Calculated properties

At the r²SCAN+SOC level, orthorhombic LaYCu2Al6 [Amm2, #38] (keeping the LaYCu2In6 lattice) shows a density of states within about 0.2 eV of the Fermi energy of 0.280 states/eV per atom.
According to DFT (LDA), YScSi2 [Amm2] has a density of states within about 0.2 eV of the Fermi energy of 0.570 states/eV per atom and an avg. Fermi velocity vF of 3.967 10⁵ m/s.
According to hybrid DFT (HSE06), orthorhombic Ni5Sn [Cmmm, #65] (remark: doubtful: the cells may be in different spin or electronic states, so their differences needn't come from the stated change) has a density of states within about 0.4 eV of the Fermi energy of 0.757 states/eV per atom.
At the hybrid DFT (HSE06) level, tetragonal GaAl4N5 [I4/m, #87] (at a pressure of 8 GPa) shows a calculated band gap of 5.09 eV.
According to DFT-PBEsol, tetragonal B2NP [I-42d, #122] has a hole conductivity effective mass (directional harmonic mean) of 0.777 mₑ, a shear modulus (VRH average) of 225.2 GPa, a Young's modulus (Voigt–Reuss–Hill average) of 516.2 GPa, an elastic stiffness coefficient c11 of 494.3 GPa and an elastic stiffness coefficient c12 of 117.1 GPa.
At the DFT-PBEsol level, PbSnSSe [R3m] (+1.6% biaxial strain in the (0001) plane) (remark: without LO-TO splitting) shows a highest optical phonon frequency at Γ of 220 cm^-1.
At the MACE-MPA-0 (machine-learned potential) level, rhombohedral Al3B2P3As2 [R3m, #160] shows a shear modulus (VRH average) of 41.54 GPa, a Young's modulus (Voigt–Reuss–Hill average) of 109.1 GPa, an elastic stiffness coefficient c11 of 157.5 GPa, an elastic stiffness coefficient c12 of 73.39 GPa, an elastic stiffness coefficient c13 of 56.86 GPa and an elastic stiffness coefficient c33 of 189.6 GPa.
According to hybrid DFT (HSE06), trigonal AuPd4In [P3m1, #156] has a calculated band gap of 0.00 eV.
At the DFT-PBEsol level, tetragonal Y2LaCu [P4mm, #99] shows a mean atomic volume of 26.9 Å3/atom.
According to r²SCAN+rVV10, monoclinic FePt2Ni2 [C2/m, #12] has a net spin moment of 0.96 μ_B/atom.
At the DFT-PBEsol level, orthorhombic SrCu2O3 [Cmmm, #65] shows a mean atomic volume of 13.0 Å3/atom.
At the hybrid DFT (HSE06) level, orthorhombic CaLaPdZn2 [Imm2, #44] shows a lowest optical-branch frequency at the BZ center (negative for an imaginary mode) of 71.89 cm^-1.
According to PET-OMAD-S (machine-learned potential), Pb4SSe2Te [R3m] has a formation enthalpy of -0.49 eV atom⁻¹.
According to DFT-PBEsol, tetragonal Ag2CuIn [I4/mmm, #139] (remark: doubtful) has an avg. Fermi velocity vF of 11.81 10⁵ m/s.
At the v2-sregTM level, orthorhombic V5Ni [Cmmm, #65] shows a calculated band gap of 0.00 eV.
According to r²SCAN+SOC, cubic BaCa [Fd-3m, #227] (keeping the BaSr lattice) (remark: doubtful) has an avg. Fermi velocity vF of 2.383 10⁵ m/s.
According to DFT (r2SCAN), orthorhombic InAl3AsSb3 [Amm2, #38] has a formation enthalpy of -0.32 eV atom⁻¹.
In the lab, unstrained PtCu3 (ordered L1_2, Pm-3m) shows a band gap of 0 eV (metallic, no gap). According to r²SCAN+rVV10, Cu3Au-type PtCu3 (under uniaxial strain of +3% in the [110] direction, other dimensions fixed) has a calculated band gap of 0.00 eV.
According to r²SCAN+rVV10+SOC, tetragonal MgBeGe2As4 [I-4, #82] has a calculated min. direct gap of 1.050 eV.
As measured, unstrained C (Fd-3m) has a smallest direct gap of 7.3 eV (ultraviolet reflectance with Kramers-Kronig analysis). According to DD-r²SCANH, C [Fd-3m] (+2.4% uniaxial strain along [111], other dimensions held) has a calculated min. direct gap of 6.601 eV.
When K2HgSnSe4 (I-42m) is measured, the volume is 28.27 Å³/atom (diffraction). At the DFT-PBEsol level, tetragonal K2HgSnSe4 [I-42m, #121] shows a mean atomic volume of 27.9 Å3/atom.
According to DFT-PBEsol, Li2TlBiO4 [I-42m] has an electron effective mass of 0.85 mₑ.
At the DFT (r2SCAN) level, hexagonal Ca3Ag [P-6m2, #187] shows a density of states within about 0.2 eV of the Fermi energy of 0.842 states/eV per atom, a free-carrier plasma energy averaged over all directions of 3.916 eV, a ħω_p,ab of 3.557 eV, a Drude plasma frequency for light polarized along c of 4.548 eV, a ⟨ρλ⟩ (orientational average) of 19.44 10⁻¹⁶ Ω m² and a basal-plane ρλ of 21.83 10⁻¹⁶ Ω m².
According to DFT (LDA), Ga3AlN2Sb2 [Cmm2] has a mean atomic volume of 17.9 Å3/atom.
At the rVV10 level, orthorhombic TiMoTe4 [Pmmn, #59] (keeping the ZrMoTe4 lattice) shows a density of states within about 0.4 eV of the Fermi energy of 0.775 states/eV per atom.
At the DFT (r2SCAN) level, ZrNbMoN3 [P-3m1] shows a mean atomic volume of 10.9 Å3/atom.
At the MACE-MPA-0 (machine-learned potential) level, hexagonal Na2AgAuSe2 [P-6m2, #187] shows a formation enthalpy of -0.58 eV atom⁻¹.
According to DFT-PBEsol, LaAgZn2 [R3m] has an elastic stiffness coefficient c13 of 56.83 GPa, an elastic stiffness coefficient c33 of 69.14 GPa, an elastic stiffness coefficient c44 of 18.94 GPa, a free-carrier plasma energy averaged over all directions of 4.300 eV, a ħω_p,ab of 4.910 eV and a Drude plasma frequency for light polarized along c of 2.692 eV.
At the DFT-PBEsol level, Ba3Ca3Bi2SbH3 [R32] shows a hole conductivity effective mass (directional harmonic mean) of 0.721 mₑ, a shear modulus (VRH average) of 16.68 GPa, a Young's modulus (Voigt–Reuss–Hill average) of 43.06 GPa, a highest Γ-point phonon frequency of the simulation cell of 843.5 cm^-1, a formation energy referenced to the P-6m2 phases of BaCaBiH and BaCaSbH of 0.514 meV atom⁻¹ and a Poisson's ratio from the Hill-averaged bulk and shear moduli of 0.291.
According to DFT-PBEsol, K3Bi3TeS2Se3 [Cm] (remark: doubtful) has a mean electronic dielectric constant ε∞ of 9.263 and a long-wavelength index of refraction (isotropic average) of 3.043.
At the DFT-PBEsol level, tetragonal BaPtZn2Ga [I4mm, #107] shows a mean atomic volume of 20.8 Å3/atom.
According to DFT (r2SCAN), cubic HfNiBi [F-43m, #216] (+1.5% biaxial strain parallel to (110)) has a crystal density of 12.18 g/cc, an average nearest-neighbor distance of 2.682 Å, a minimum distance from Ni to its nearest neighbors of 2.681 Å, a distance from nickel to the furthest atom in its first coordination sphere of 2.726 Å and an ε⊥ (normal to the (110) plane) of -1.571 %.